First-principles data

- ZrSi5C6 (R3, no. 146): HSE06@PBE calculated widest gap in the density of states around E_F 2.085 eV, calculated E_gap (HOMO-LUMO) 2.085 eV
- InGaO3 (R-3), neutral In vacancy, 40-atom cell: PBE+D3(BJ) calculated widest gap in the density of states around E_F 1.483 eV, calculated E_gap (HOMO-LUMO) 0.000 eV [measured: undoped InGaO3 (β-Ga2O3 type, C2/m): band gap = 3.3 eV (approximate)]
- Zn3In2S6 (P3m1, no. 156), neutral indium vacancy (6-fold site), 33 atoms/cell: PBE0 (remark: doubtful: the moment doesn't fit the electron count, so bands are partly filled on this k-mesh) calculated widest gap in the density of states around E_F 0.883 eV, calculated E_gap (HOMO-LUMO) 0.000 eV, total spin magnetic moment of the cell 2 μB, maximum spin magnetic moment on a single atom 0.372 μB [measured: undoped Zn3In2S6 (P3m1): band gap = 2.74 eV (powder, diffuse reflectance)]
- ScGa2Al3N6 (C2/m): PBEsol0 calculated widest gap in the density of states around E_F 4.777 eV, calculated E_gap (HOMO-LUMO) 4.777 eV